Calculated properties

Compound; Symmetry; System; Method; Result; lab value
L12 Mn3Pt; Pm-3m; +1.2% uniaxial strain along [110]; r²SCAN+SOC; "D(E) averaged from about 0.2 eV below to about 0.2 eV above EF 0.541 states/eV per atom; largest local spin magnetic moment μ_spin 3.960 Bohr magnetons; maximum absolute m_orb over all atomic sites 0.056 Bohr magnetons"; unstrained Mn3Pt (Pm-3m): ordered moment 3 μB (for Mn, 77 K, neutron powder diffraction)
Cu2In2SnSb; P-4m2; -; MACE-MPA-0 (machine-learned potential); bulk modulus 55 GPa; -
SbInO3; Pnma; -; DFT-PBEsol; "mean electronic dielectric constant ε∞ 6.266; static refractive index n(0) averaged over directions 2.503"; -
MgZnO2; R3m; -; PBEsol+D3; calculated energy gap 1.62 eV; Mg0.5Zn0.5O (alloy): band gap 4.5 eV (film)
Ba5CaGa2O2; I4/mmm; -; vdW-DF3-opt1; atomic volume 29.1 A^3/atom; -
AgTi4; I4/mmm; -; DFT (r2SCAN); atomic volume 17.2 A^3/atom; -
ZnAl4Sb4S; R3m; +2.25% shear strain between [0001] and [1-100]; DFT (LDA); "ΔE vs. the undeformed cell 1.147 meV atom⁻¹; τ_shear 0.611 GPa"; -
CsNa2RhCl6; R-3; at 4 GPa; DFT-PBEsol; atomic volume 24.2 A^3/atom; -